{"compound": "MgNiPt₄Zn₄(001)", "space_group": "Pm, No. 6", "system": "slab: large", "method": "r²SCAN", "H adsorption energy (r2SCAN) [eV]": -0.67, "S adsorption energy (r2SCAN) [eV]": -1.30, "r2SCAN adsorption energy of H relative to that of S [eV]": 0.64}
{"compound": "CuAl₃P₂Se₂", "space_group": "P4̄m2, No. 115", "method": "r²SCAN+rVV10", "Wulff shape elongation": 1, "Wulff area fraction of the main facet family [%]": 42, "sphericity of the equilibrium crystal shape": 0.84}
{"compound": "CsY₂₁Ni₁₄Si₁₄Cl₁₄", "space_group": "P3̄, No. 147", "method": "r²SCAN+rVV10", "shear modulus G [GPa]": 14, "elastic modulus (E) [GPa]": 34}
{"compound": "magnesium sulfide", "space_group": "P4mm, No. 99", "method": "r²SCAN", "shear modulus G [GPa]": 48, "elastic modulus (E) [GPa]": 118}
{"compound": "fluorite-type AuIn₂", "method": "MS2", "mean atomic volume [Å^3/atom]": 23.3, "observed": "volume 22.91 Å³/atom (diffraction)"}
{"compound": "YPt4Au4", "space_group": "I4/mmm", "method": "r²SCAN", "bulk elastic modulus [GPa]": 177}
{"compound": "Li₂MgHfZrN₄", "space_group": "R3m, No. 160", "method": "r²SCAN", "ΔHf [eV/atom]": -1.46}
{"compound": "Tm₂Ru₂Sn", "space_group": "C2/c, No. 15", "method": "r²SCAN", "mean atomic volume [Å^3/atom]": 20.7}
{"compound": "FeSi-type manganese monosilicide", "method": "r²SCAN", "shear modulus G [GPa]": 106, "elastic modulus (E) [GPa]": 268}
{"compound": "Hf3Zr5N2", "space_group": "Ibam", "method": "r²SCAN", "ΔHf [eV/atom]": -0.73}
{"compound": "LaVC₂(101)", "space_group": "Pnma, No. 62", "method": "r²SCAN", "surface energy per unit area [J m⁻²]": 1.21}
{"compound": "V₃₆Au₁₂C₂₅(0001)", "space_group": "P31m, No. 157", "method": "r²SCAN", "remark": "on the second side of (0001), next to Au", "energy barrier for dissociating gaseous H₂O on the surface (r²SCAN) [eV]": 1.74, "dissociation barrier of adsorbed H₂O (r2SCAN) [eV]": 1.99, "transition-state (TS) energy for H₂O splitting at the r2SCAN level [eV]": 1.74, "E_ads(dissociated H₂O, adjacent fragments, r2SCAN) [eV]": 1.30}
{"compound": "Ba₆Ti₄O₁₃(O₂)", "space_group": "P4/nmm, No. 129", "method": "r²SCAN+rVV10", "E_surf for the lowest-energy termination of the most easily formed face [J m⁻²]": 0.56}
{"compound": "Fe₄AlSi₃(112)", "space_group": "P4/mmm, No. 123", "system": "no spin", "method": "r²SCAN", "surface energy per unit area [J m⁻²]": 2.41}
{"compound": "CaIn₂SnN₄", "space_group": "Pmn2₁, No. 31", "method": "DD-r²SCANH with spin-orbit coupling", "calculated Eg [eV]": 1.78}
{"compound": "MgZnAl₂GeTe₃", "space_group": "P2₁, No. 4", "method": "HSE06", "calculated Eg [eV]": 1.91}